First-principles data

PBE run on HZO in I4_1/a, #88 (remark: doubtful: it includes the strain energy of another functional's geometry) finished: formation energy = -3.47 eV per atom
PET-OMat-S (machine-learned potential) run on Cu2O in Pn-3m, +1.5% uniaxial strain along [111] finished: volume = 13.1 Å³ per atom; vs lab value: unstrained Cu2O (Pn-3m): volume = 12.97 Å³/atom (diffraction)
PBEsol run on InGa3P2As2 in Pmm2, #25, +0.5% biaxial strain in the (001) plane finished: longest distance from As to its first shell of neighbours = 2.591 Å, strain normal to the (001) plane = -0.478 %
PBE run on Cd6Hg2MgZnTe10 in Pm, #6, +1% biaxial strain in the (001) plane (remark: doubtful: the gap is so narrow that the bands may be inverted) finished: hole mass (harmonic mean over directions) = 0.083 m_e